BaZrF6 (Cmme): calculated and measured properties

Volume. Calculations give 15.45 Å³/atom with SevenNet-l3i5+D3(BJ) (machine-learned potential), 15.54 Å³/atom with MACE-MPA-0+D3(BJ) (machine-learned potential), 14.81 Å³/atom with r2SCAN+D3(BJ), 14.96 Å³/atom with PET-MAD-S 1.6 (machine-learned potential), 15.31 Å³/atom with mBEEF, 14.85 Å³/atom with r2SCAN+D3(BJ)-ATM, 14.81 Å³/atom with DFT-PBEsol, 15.63 Å³/atom with PET-OMat-S (machine-learned potential), 14.56 Å³/atom with SCAN+rVV10, 14.99 Å³/atom with DFT-r2SCAN, 15.54 Å³/atom with DFT-PBE, 15.15 Å³/atom with DFT-HSE06, 14.63 Å³/atom with r2SCAN+rVV10 and 15.28 Å³/atom with MS1. Experiment gives 15.02 Å³/atom (293 K, diffraction).